Simulation summary

HfZrSnGeO8 (I-4) was studied in MACE-MPA-0 (machine-learned potential), where its wavenumber of the lowest-lying optical phonon at the Brillouin zone centre (negative if imaginary) equals 60.06 cm^-1. Within SevenNet-l3i5 (machine-learned potential), rhombohedral antimony (external pressure of 1 GPa) is found to have a wavenumber of the lowest-lying optical phonon at the Brillouin zone centre (negative if imaginary) of 94.45 cm^-1. Within GFN1-xTB (tight binding), Ge5Si3 (P3m1) (+3% biaxial strain in the (0001) plane, other dimensions held) is found to have a calculated smallest direct gap of 0.480 eV. Within Tersoff (force field), orthorhombic ordered Si0.5Ge0.5 (Imm2, No. 44) (-2.25% biaxial strain in (100), no Poisson relaxation) is found to have a strain energy of 15.31 meV/atom and a mean in-plane stress (negative in compression) of -5.366 GPa. Within RPBE, a nanosheet of germanium (remark: without LO-TO splitting) is found to have a top zone-centre optical mode of 310 cm^-1. hexagonal MoSeTe (P-6m2, No. 187) was studied in optB88-vdW (remark: without LO-TO splitting), where its top zone-centre optical mode equals 323 cm^-1. tetragonal ordered Hf0.5Zr0.5N (P4/mmm, No. 123) was studied in DFT-PBE, where its elastic Debye temperature θ_D equals 562.7 K. Within DFT-r2SCAN, trigonal TiTa7Al2C6 (P3m1, No. 156) ((0001) biaxial strain, ε = -0.5%) is found to have a DOS within ~0.4 eV of E_F of 0.243 states/eV per atom, a strain energy of 1.062 meV/atom and a mean in-plane stress (negative in compression) of -2.576 GPa. Within MACE-MPA-0 (machine-learned potential), CoNiC2 (Amm2) is found to have an average volume per atom of 8 Å3/atom. trigonal RuCoNiSi6 (P3m1, No. 156) ((0001) biaxial strain, ε = +1%) was studied in PET-OMat-S (machine-learned potential), where its average volume per atom equals 14 Å3/atom. Within GLLB-SC, a nanosheet of MgSnS2 is found to have a m_h* (harmonic average over directions) of 1.698 m_0. Within DFT-PBEsol, monoclinic ordered Zn0.25Cd0.75S (Cm, No. 8) (+2% axial strain in the [001] direction) is found to have a strain energy of 1.575 meV/atom and a stress along the uniaxial loading direction (positive for tension) of 1.175 GPa. A sheet of TaS2 (+3% biaxial strain in its plane) was studied in PET-MAD-S 1.6 (machine-learned potential) (remark: without LO-TO splitting), where its top zone-centre optical mode equals 347 cm^-1. Cu2GeSe3 (Cm) was studied in SevenNet-l3i5 (machine-learned potential), where its average volume per atom equals 22 Å3/atom. Measurements on Cu2GeSe3 (Cc) find a volume of 21.48 Å³/atom (293 K, diffraction). Within DFT-PBE, tetragonal La2MoFeSn2 (P-4m2, No. 115) is found to have a DOS within ~0.2 eV of E_F of 1.349 states/eV per atom, a spin polarisation in the vicinity of the Fermi level of -34.24 % and a largest on-site spin moment of 2.233 μB. monoclinic Sn2OF5 (C2/m, No. 12) was studied in DFT-PBEsol, where its unit-cell parameter a equals 9.120 Å, its b lattice parameter equals 6.665 Å, its length of lattice vector c equals 8.225 Å, its ρ_calc equals 5.167 g/cm3, its mean NN distance equals 2.006 Å and its conventional unit-cell parameter β equals 116.4 degrees. Measurements on it find a = 9.16, b = 6.643, c = 8.339 Å (293 K, diffraction structure refinement, on the paper's own axes).